{"compound": "β-silicon nitride", "method": "PBE+D4", "remark": "doubtful: it includes the strain energy of another functional's geometry", "formation energy [eV/atom]": -1.2, "expt.": "formation enthalpy -828 kJ/mol (powder, 298.15 K, fluorine combustion calorimetry)"}
{"compound": "indium phosphate (InPO4)", "space_group": "P3121", "method": "vdW-DF-cx", "remark": "doubtful: it includes the strain energy of another functional's geometry", "formation energy [eV/atom]": -1.9}